Crystal, Symmetry, System, Method, Result, expt.
Hf₂Ge, "I4/mcm, #140", -, rev-vdW-DF2, ΔHf -0.64 eV/atom, -
CaMgScWO₆, "Cm, #8", -, HSE06 hybrid DFT, volume 11.5 Å^3/atom, -
CBrN, "Pmmn, #59", under an applied pressure of 6 GPa, r²SCAN+rVV10, volume 16.3 Å^3/atom, -
CoPt3, Pm-3m, -1.5% biaxial strain in the (001) plane, MEAM (force field), volume 14.2 Å^3/atom, unstrained CoPt3 (Pm-3m): volume = 14.06 Å³/atom (diffraction)
In₄GaN₂Sb₃, "R3m, #160", -, PET-OMat-S (machine-learned potential), volume 26.0 Å^3/atom, -
SrBrI, "C2/m, #12", -, vdW-DF, volume 42.1 Å^3/atom, -
Cu₂Al₅, "C2/m, #12", -, HSE06 hybrid DFT, DOS within ~0.2 eV of EF 0.286 states/eV per atom, -
ordered Ca₂SiSe₃.₅S₀.₅, "Pm, #6", -, r2SCAN meta-GGA, static k value 12.7, -